DFT results

crystal & symmetry & method & remark & result & experiment \\
\hline
lithium manganese carbide (LiMn$_3$C) & #221 & DFT (r2SCAN) & - & largest atomic moment 3.23 μB; magnetisation 0.00 T; size of the spin polarisation at Fermi level 0.0 %; lead of parallel spins over the best other order -95.3 meV per magnetic atom & - \\
intermetallic Mg$_7$ZrAu$_8$ & #221 & DFT (r2SCAN) & - & volume 17.9 Å³/atom & - \\
As1 F7 Pb1 & #12 & r2SCAN+rVV10 & - & volume 14.3 Å³/atom & As1 F7 Pb1 (P-1): volume = 13.17 Å³/atom (diffraction) \\
intermetallic Y$_2$CoGa$_8$ & #123 & DFT (r2SCAN) & - & density 6.77 g/cm³; energy above competing phases 20 meV/atom; cohesive energy 3.72 eV/atom; states at Fermi level 0.33 per eV per atom & - \\
TlCd2AuTe3 (thallium cadmium gold telluride) & P63/mmc, No. 194 & hybrid DFT (HSE06) & - & computed band gap 0.00 eV & - \\
MnFeIr4 & P4mm & DFT (r2SCAN) & - & magnetic moment 0.00 μB/atom & - \\
Ca2CdAs2 & Cmc21 & r2SCAN+rVV10 & - & magnetic moment 0.00 μB/atom & - \\
sodium beryllium aluminum oxide (NaBe$_2$AlO$_4$) & #164 & DFT (r2SCAN) & - & computed least direct gap 6.54 eV & - \\
sodium bismuth zinc sulfide (Na$_3$BiZnS$_4$) & #160 & DFT (r2SCAN) & - & density 3.96 g/cm³; energy above competing phases 80 meV/atom; cohesive energy 3.06 eV/atom & - \\
orthorhombic K$_3$SbS$_4$ & - & DFT (r2SCAN) & - & density 2.59 g/cm³; energy above competing phases -42 meV/atom; cohesive energy 3.19 eV/atom & - \\
intermetallic K$_3$Ca$_2$MnBi$_3$ & #129 & DFT (r2SCAN) & - & largest atomic moment 4.47 μB; magnetisation 0.00 T; lead of parallel spins over the best other order -152 meV per magnetic atom & - \\
lanthanum cobalt oxide (LaCoO$_3$) & #15 & r2SCAN+U & - & volume 11.2 Å³/atom & volume = 11.11 Å³/atom (diffraction) \\
CsKFe2O4 & P21 & DFT (r2SCAN) & - & computed band gap 2.78 eV & - \\
vanadium fluoride (VF$_4$) & #14 & r2SCAN+U & - & computed band gap 2.14 eV & - \\
lithium copper fluoride (LiCuF$_4$) & #14 & DFT (r2SCAN) & - & density 3.96 g/cm³; cohesive energy 3.69 eV/atom & - \\
chromium platinum nitride (Cr$_3$PtN) & #115 & DFT (r2SCAN) & - & formation energy -0.52 eV/atom & - \\
NaNi2SbO6 & C2/m & r2SCAN+U & - & largest atomic moment 1.00 μB; magnetisation 0.00 T; lead of parallel spins over the best other order -3 meV per magnetic atom & - \\
Cs4NiO5 & P-1 & r2SCAN+U & - & volume 24.5 Å³/atom & - \\
Li2CO3 & C2/m & r2SCAN+rVV10 & - & density 2.07 g/cm³; energy above competing phases 46 meV/atom; cohesive energy 5.25 eV/atom & Li2CO3 (monoclinic, C2/c): density = 2.11 g/cm³ \\
NaTaWS4 (sodium tantalum tungsten sulfide) & Pmma, No. 51 & DFT (r2SCAN) & - & formation energy -1.21 eV/atom & - \\
B8 P6 Ti3 & #164 & DFT-PBE & - & computed band gap 0.00 eV & - \\
yttrium titanium chloride (YTi$_6$Cl$_{16}$) & #164 & r2SCAN+rVV10 & - & formation energy -2.00 eV/atom & - \\
BaEuGd2O5 & Cmcm & DFT-PBE & - & magnetic moment 0.78 μB/atom & - \\
Y4BiO4Cl & C2/m & r2SCAN+rVV10 & - & density 5.84 g/cm³; energy above competing phases 29 meV/atom; cohesive energy 6.48 eV/atom & - \\
Br1 Cl2 Pb1 Tl1 & #63 & G0W0 with spin-orbit coupling & - & computed band gap 3.61 eV & - \\
B2 Mn1 O6 Sn1 & #148 & r2SCAN+U & - & formation energy -2.38 eV/atom & - \\
H2 I1 Na1 O5 & #2 & r2SCAN+rVV10 & - & magnetic moment 0.00 μB/atom & - \\
iron nitride (Fe$_4$N$_3$) & #215 & DFT (r2SCAN) & - & computed band gap 0.00 eV & - \\
strontium-intercalated graphite (SrC$_6$) & - & DFT (r2SCAN) & - & magnetic moment 0.00 μB/atom & - \\
potassium magnesium phosphide (K$_4$MgP$_2$) & #166 & r2SCAN+rVV10 & - & volume 35.9 Å³/atom & - \\
yttrium ruthenium germanide (YRu$_2$Ge$_2$) & #139 & DFT (r2SCAN) & - & density 8.21 g/cm³; energy above competing phases -91 meV/atom; cohesive energy 5.60 eV/atom; states at Fermi level 0.44 per eV per atom & - \\
Pr2O3 & R-3c & hybrid DFT (HSE06) & 4f levels left out & computed least direct gap 5.56 eV & - \\